Within MACE-MPA-0 (machine-learned potential), CsCl-type IrAl (-1% uniaxial strain along [111]) (remark: without LO-TO splitting) is found to have a top zone-centre optical mode of 275 cm^-1.

ordered ZnSe0.4Te0.6 (R3m) (+1% biaxial strain in the (10-10) plane) was studied in PBE, where its harmonic mean of the directional hole effective masses equals 0.181 m_e, its strain energy Es equals 1.361 meV per atom and its average of the two in-plane principal stresses (tension taken as positive) equals 0.875 GPa.

HfSSe (P2_1/m) was studied in LDA, where its softest optical mode frequency at q = 0 (negative if unstable) equals 59.25 cm^-1.

Experiment gives NdVO3 (Pm-3m) at ambient pressure a volume of 11.77 Å³/atom (diffraction). NdVO3 (Pm-3m) (at 6 GPa) was studied in PBEsol, where its volume equals 11 Å3/atom.